GaAl2N2As (P21) by DFT (PBEsol) → shear modulus (Hill average) 73.39 GPa, Young's modulus (Hill average) 187.3 GPa, Poisson's ratio (Hill average) 0.276, Vickers hardness (empirical estimate) 11.08 GPa, longitudinal speed of sound in a polycrystal 7.219 km/s
Cu2ZnSnSe4 (P-42m) by DFT (PBEsol) → volume 22.7 Å³ per atom [experiment: Cu2ZnSnSe4 (I-42m): volume = 22.93 Å³/atom (diffraction)]